SevenNet-l3i5 (machine-learned potential) gives W substituting for Fe in L10 NiFe (space group P4/mmm) (1 in 16) a substitution energy of -0.35 eV.
r2SCAN gives a neutral Ru antisite on the Rh site (Ru(Rh)) in TaRu2Rh (space group P4/mmm, no. 123) (periodic cell with 32 atoms) a density of states within about 0.4 eV of the Fermi level of 0.926 states/eV per atom.
r2SCAN+D3(BJ) predicts that Sr3Ca3Ga4P8 (space group C2, no. 5) has a hole mass (harmonic mean over directions) of 0.349 m_e.
r2SCAN gives Ca2PtP (space group Amm2, no. 38) a density of states within about 0.2 eV of the Fermi level of 0.577 states/eV per atom and a mean Fermi velocity of 2.950 10⁵ m/s.
HSE06 predicts that the ZrNiB4(110) surface (space group Cmmm, no. 65) (11.2 Å thick film) (remark: doubtful: it includes the strain energy of another functional's geometry) has a surface energy of 3.35 J/m2.
HSE06 predicts that a neutral native Ag interstitial (Ag(i)) in Cr2AgS4 (space group I41/amd, no. 141) (periodic cell with 28 atoms) has a net spin moment of the cell of 21.35 μB and a largest spin moment on one atom of 2.992 μB.
HSE06 predicts that the CoCu7(010) surface (space group P21/m, no. 11) (3.7 Å thick film) (remark: doubtful: the result may owe much to the strain of another method's geometry) has a magnetic moment of 0.28 μB/atom.
r2SCAN+D4 predicts that Te-site As (As(Te)) in ordered GaTe0.25S0.75 (space group P3m1, no. 156) (on 1 of 4 sublattice sites) has a computed widest gap near the Fermi level of 0.485 eV and a computed gap between filled and empty levels of 0.000 eV.
PBEsol predicts that a (001)-cut slab of Sc2Zr2N3 (about 11 Å thick, orientation given in the ordered crystal's axes, with titanium in place of the outermost zirconium) has a density of states within about 0.2 eV of the Fermi level of 0.444 states/eV per atom, a spin polarisation near the Fermi level of 13.07 % and a largest spin moment on one atom of 0.417 μB.
N12-SX gives a (100) film of BaCuSF (about 8 Å thick, with H for the outermost F) a computed band gap of 2.65 eV.
r2SCAN gives D023 MgAg3 a formation energy of -0.13 eV/atom.
PBEsol predicts that the (11-20) surface of ZrCuSn (space group P-6m2) (6.6 Å film) has a surface energy of 1.63 J/m2.
r2SCAN gives Br-site Se (Se(Br)) in a sheet of CaOBr (on 1 of 8 sublattice sites) a net spin moment of the cell of 1 μB and a largest spin moment on one atom of 0.695 μB.
r2SCAN+SOC gives the KSrSb(11-20) surface (space group P63/mmc, no. 194) (11.5 Å thick film) an ionization potential of 2.85 eV.
LDA gives Ag-site Pb (Pb(Ag)) (next to 5 Ag and 7 Au) in Au7Ag5 (space group C2/m, no. 12) (on 1 of 15 sublattice sites) (remark: doubtful: it includes the strain energy of another functional's geometry) a substitution energy of 0.58 eV.
evGW0@r2SCAN predicts that Ga2Te5 (space group I4/m, no. 87) has a computed widest gap near the Fermi level of 1.685 eV and a computed gap between filled and empty levels of 1.685 eV. When Ga2Te5 (I4/m) is measured, the smallest direct gap is 1.36 eV (film, optical absorption corrected for scattering).